We ran PBE+U on CoFeTe3O8 [C2, no. 5] and found that its largest spin moment on one atom is 3.740 μB.

When CrBiO3 [R32, no. 155] (ε = -3% along [0001], all other strain components zero) is calculated with DFT (PBE), the largest spin moment on one atom is 3.007 μB. As measured, unstrained CrBiO3 (C2/c) has an ordered moment of 2.55 μB (for Cr, by neutron diffraction).

When CrAgBaF6 [P-31c, no. 163] is calculated with DFT (r2SCAN), the largest spin moment on one atom is 2.880 μB.

When FeMgO3 [R-3, no. 148] is calculated with hybrid DFT (HSE06), the largest spin moment on one atom is 2.019 μB.